PBEsol run on alpha-PbO2-type GeO2 (Pbcn) finished: lowest optical phonon at the zone centre (negative if imaginary) = 188.2 cm⁻¹, mean electronic relative permittivity = 4.527, long-wavelength refractive index (mean over directions) = 2.128 [measured: GeO2 (P42/mnm): electronic permittivity = 4.4 (along c); GeO2 (quartz, P3121): refractive index = 1.735]
PBEsol run on MnZnTe2 (Cm) finished: volume = 28.4 Å³/atom
r2SCAN+rVV10 run on MnFe3Pt2Pd2 (Pmmm) finished: density of states within about 0.2 eV of the Fermi level = 0.606 states/eV per atom, spin polarisation near the Fermi level = -44.27 %, largest spin moment on one atom = 3.811 μB
PBEsol run on Pr (Fm-3m) finished: lattice constant a = 4.494 Å, density = 10.31 g/cm³, mean distance to the nearest neighbour = 3.177 Å [measured: Pr (phase not stated): density = 6.78 g/cm³ (one of several solid forms)]